DFT results

Within r2SCAN, Zn$_{3}$PBrI$_{2}$ (No. 6) is found to have a static relative permittivity of 9.0.
BN (No. 187) (at 1.5 GPa) was studied in HSE12, where its theoretical band gap E$_{g}$ equals 6.05 eV. As measured, BN (P-6m2) at ambient pressure has an optical gap of 6.04 eV (deep-UV cryogenic micro-photoluminescence of the exciton).
PdAu$_{4}$Sn (No. 12) ((010)-plane biaxial strain: +2.25%) was studied in LDA, where its volume per atom equals 17.3 Å³/atom.
TaTi$_{2}$Ru$_{3}$ (No. 123) was studied in LDA, where its density of states N(E) averaged over approximately E$_{F}$ ± 0.2 eV equals 0.643 states/eV per atom.